Simulation summary

Compound; Space group; System; expt.; Functional; Remark; Result
HgW₂Se₂S₂; P3̄m1; -; -; DFT (r2SCAN); -; average volume per atom 21.5 A^3/atom
W₂NiPt₃; Pmmm; neutral point defect V_W, tungsten chemical potential at its upper limit; -; DFT (r2SCAN); -; formation enthalpy 1.67 eV
ThZrO₄; P2₁; -; -; DFT (r2SCAN); -; average volume per atom 13.2 A^3/atom
Ba3Ir; P63/mcm; -; -; r²SCAN+D3; -; "shear modulus 5 GPa; elastic modulus (E) 13 GPa"
B₃C₃N₂; P6̄m2; neutral point defect V_N, nitrogen chemical potential at its upper limit; -; DFT (r2SCAN); -; formation enthalpy 6.89 eV
SnWO₄; P2₁/c; -; SnWO4 (β, cubic, P213): band gap = 2.6 eV; hybrid DFT (HSE06); -; computed band-gap energy 3.14 eV
Li₂Ti₄Cu₃; I4/mmm; -; -; r²SCAN+rVV10; -; "shear modulus 33 GPa; elastic modulus (E) 83 GPa"
Nb₁₀Ge₇; P3̄1m; -; -; DFT (r2SCAN); -; net magnetic moment μ 0.00 μB per atom
MnTe; P4/nmm; -; MnTe (P63/mmc): band gap = 1.27 eV; r²SCAN+rVV10; -; computed band-gap energy 1.29 eV
Cu3Ge2Nb2O12; P-1; -; -; r²SCAN+U; -; "shear modulus 52 GPa; elastic modulus (E) 131 GPa"
Sm4Cd2PdPtO12; P-1; -; -; hybrid DFT (HSE06); 4f levels left out; computed band-gap energy 2.62 eV
NiFe2Si2O8; P21/c; element: Li; -; r²SCAN+U; -; Li insertion capacity 74 mAh/g
NbMo7; P4/mmm; (211) surface; -; DFT (r2SCAN); -; γ_surf 3.31 J/m2
CsDyCdS3; Cmcm; -; -; r²SCAN+rVV10; -; average volume per atom 28.1 A^3/atom
ordered BSe₀.₅S₀.₅; P2/m; -; -; hybrid DFT (HSE06); -; "computed E_g (direct) 4.02 eV; computed E_gap with SO coupling 3.84 eV; theoretical density 3.08 g cm⁻³; energy above the lowest-energy combination of other phases 27 meV per atom"
double perovskite Cs₂NaBiCl₆; -; -; -; r²SCAN+rVV10; -; incompressibility 24 GPa
LaNiInH₂; Amm2; -; -; DFT (r2SCAN); -; average volume per atom 14.8 A^3/atom
AsS₃; P4₁32; -; -; r²SCAN+rVV10; -; net magnetic moment μ 0.00 μB per atom
Ge₂NbOF₇(010) surface; Pc; -; -; r²SCAN+rVV10; -; ionization energy 7.91 eV
Sr₄Bi₂Se; Pbam; neutral point defect V_Se, selenium chemical potential at its upper limit; -; DFT (r2SCAN); -; formation enthalpy 4.80 eV
YCoAl; Imma; -; -; DFT (r2SCAN); -; average volume per atom 17.6 A^3/atom
AlSF; P42/mmc; -; -; DFT (r2SCAN); without LO-TO splitting; maximum zone-center phonon frequency (no LO-TO splitting) 628 1/cm
Sr4ON; P2/m; -; -; DFT (r2SCAN); -; average volume per atom 28.1 A^3/atom
Ba₃Hf₂O₇; I4/mmm; -; -; DFT (r2SCAN); -; "average surface energy of the equilibrium crystal shape 0.87 J/m2; percentage of total facet area from the dominant form in the equilibrium morphology 47 %; flatness of the crystal's equilibrium form 1.79; degree of elongation of the equilibrium particle shape 1; particle sphericity from the Wulff construction 0.83; ΔE_f (5 nm particle) -3.396 eV/atom"